crystal	symmetry	case	theory	remark	result	observed
Ti₂PbCaO₆	#38	-	r2SCAN	-	density 6.043 g/cc; average nearest-neighbor distance 1.990 Å; unit-cell parameter a 7.770 Å; lattice parameter b 5.529 Å; lattice parameter c 5.617 Å; mean distance d_avg of the 12 nearest atoms from the Ca site 2.748 Å	-
BiSnIn₂Au	#156	biaxial ε∥ = +3%, (0001) plane	PET-OMat-S (machine-learned potential)	-	cell volume per atom 28.9 Å^3/atom	-
Ti2TaNbNi2Ge10	I4/mmm	-	SevenNet-l3i5 (machine-learned potential)	without LO-TO splitting	ω_max(Γ) 284 cm^-1	-
D022 Pt₃V	#139	-	PET-OMat-S (machine-learned potential)	-	formation enthalpy -0.46 eV/atom	formation enthalpy = -110 kJ/mol (direct synthesis calorimetry at 1473 K)
WMo2Se2Te4	P3m1	-	rev-vdW-DF2	-	cell volume per atom 24.4 Å^3/atom	-
Mg3Cd2HgTe6	Cm	-	vdW-DF2	-	calculated Eg^dir 0.843 eV	-
FeTeBr	#160	-	rVV10	not the ground state	formation enthalpy -0.23 eV/atom	-
anti-CdI2-type tantalum hemicarbide	-	-	PBEsol	-	cell volume per atom 13.6 Å^3/atom	volume = 13.77 Å³/atom (293 K, diffraction)
CaLa2SnO6	R-3	-	WC	-	formation enthalpy -3.03 eV/atom	-
In₂Y₃N₅	#71	-	PBEsol	-	G_VRH 103.4 GPa; Young's modulus (Voigt–Reuss–Hill average) 257.5 GPa; Poisson's ratio (Hill) 0.245; polycrystalline longitudinal sound velocity 6.674 km s⁻¹; transverse wave speed cT in a polycrystalline solid 3.880 km s⁻¹	-
NiPtFe₂N	#123	-	HSE06	-	magnetization M 1.29 μB per atom	-
AgNa₅As₂S₈	#6	-0.75% uniaxial strain parallel to [010]	PBEsol	-	hole effective mass (harmonic mean over directions) 1.234 m₀; E_strained − E_unstrained 0.202 meV per atom; longitudinal stress in uniaxial tension (+) or compression (−) -0.252 GPa	-
Mo2GaC MAX phase	P63/mmc	-2.4% uniaxial strain along [0001], other dimensions held	LDA	-	density of states N(E) averaged over approximately EF ± 0.2 eV 0.554 states/eV per atom	-
Mg₂GeSe₄	#227	-	LC-ωPBE	-	calculated Eg 5.05 eV	Mg2GeSe4 (orthorhombic, Pnma): band gap = 2.02 eV (single crystal)
Cu₃Co	#59	-	EAM (force field)	not the ground state	G_VRH 52.96 GPa; Young's modulus (Voigt–Reuss–Hill average) 140.2 GPa; Poisson's ratio (Hill) 0.323; polycrystalline longitudinal sound velocity 4.797 km s⁻¹; transverse wave speed cT in a polycrystalline solid 2.451 km s⁻¹; Debye temperature from elastic constants 359.6 K	-
V₂HgZnO₇	#12	C2 configuration, 67% heteroatomic pairs	PBEsol	-	formation enthalpy -1.87 eV/atom	-